DFT results

r²SCAN predicts that FeNi3Si2 (P-3m1) has a volume of 10.8 Å³ per atom.
GGA-PBE predicts that orthorhombic Re2CeSi (#63) has a volume of 17.7 Å³ per atom.
GGA-PBE predicts that cubic AlZrFe2 (#225) has a volume of 13.8 Å³ per atom.
r²SCAN+rVV10 predicts that triclinic NbNS4 (#2) has a volume of 23.6 Å³ per atom.
r²SCAN gives CsCu2P4 (I4/mmm) a volume of 19.6 Å³ per atom.
HSE gives monoclinic LuNaRb2F6 (#14) a volume of 17.5 Å³ per atom.
r²SCAN+rVV10 predicts that tetragonal BeZn2MgTe4 (#121) has a volume of 27.8 Å³ per atom.
r²SCAN gives tetragonal AlNiGe (#139) a volume of 14.9 Å³ per atom.
r²SCAN predicts that orthorhombic LiBF4 (#63) has a volume of 10.3 Å³ per atom. When LiBF4 (P3121) is measured, the volume is 12.67 Å³/atom (200 K, diffraction).
r²SCAN+rVV10 gives monoclinic FePb2CsO6 (#12) a volume of 19.4 Å³ per atom.
r²SCAN gives Ce2Pt (Pnma) a volume of 27.0 Å³ per atom.
r²SCAN+U predicts that FeCrO4 (P2/c) has a volume of 10.3 Å³ per atom.
PBE+U predicts that rhombohedral FeBiO3 (#161) has a volume of 12.9 Å³ per atom. In experiments on it, the volume is 12.46 Å³/atom (298 K, diffraction).
r²SCAN predicts that BaMg(CO3)2 (R-3c) has a volume of 12.2 Å³ per atom. Measurements on BaMg(CO3)2 (R32) find a volume of 12.21 Å³/atom (diffraction).
r²SCAN+U+rVV10 gives triclinic NiVO(OH)4·H2O (#1) a volume of 7.2 Å³ per atom.
r²SCAN+rVV10 predicts that orthorhombic AuNa2KO2 (#58) has a volume of 17.5 Å³ per atom. In experiments on it, the volume is 18.71 Å³/atom (diffraction).
r²SCAN+U+rVV10 gives MgV2O5 (Cmcm) a volume of 12.5 Å³ per atom.
GGA-PBE predicts that orthorhombic RuTaP (#62) has a volume of 14.2 Å³ per atom.
r²SCAN predicts that hexagonal MnMgGe (#189) has a volume of 17.3 Å³ per atom. As measured, MnMgGe (P4/nmm) has a volume of 17.21 Å³/atom (diffraction).
r²SCAN+rVV10 gives stannite SnZnAg2S4 a volume of 22.6 Å³ per atom.
r²SCANh predicts that monoclinic YOF (#14) (nonmagnetic calculation) has a volume of 14.1 Å³ per atom. Measurements on YOF (R-3m) find a volume of 13.10 Å³/atom (diffraction).
r²SCAN predicts that tetragonal Be12Ni2C3 (#139) has a volume of 7.5 Å³ per atom.
r²SCAN+rVV10 gives hexagonal Mo3KTe3F (#176) a volume of 24.8 Å³ per atom.
r²SCAN+rVV10 gives 1H-AlCaSi (#187) a volume of 22.1 Å³ per atom.
r²SCAN gives NaTcO(AsO4) (Pnma) a volume of 12.7 Å³ per atom.
HSE predicts that inverse spinel Fe2NiO4 (#74) has a volume of 10.3 Å³ per atom.
r²SCAN+rVV10 gives scheelite-type GdLiF4 a volume of 12.2 Å³ per atom.
r²SCAN gives hexagonal MgLa5 (#189) a volume of 34.8 Å³ per atom.
r²SCAN predicts that hexagonal AgLuF4 (#174) has a volume of 12.4 Å³ per atom.
HSEsol gives RbCdSb (P4/nmm) a volume of 33.1 Å³ per atom.
GGA-PBE gives cubic Ta4GaTe4Se4 (#216) a volume of 25.7 Å³ per atom. In experiments on Ta4GaTe4Se4 (F-43m), the volume is 24.51 Å³/atom (295 K, diffraction).
GGA-PBE predicts that hexagonal Fe6NbGe4Si2 (#191) has a volume of 12.9 Å³ per atom.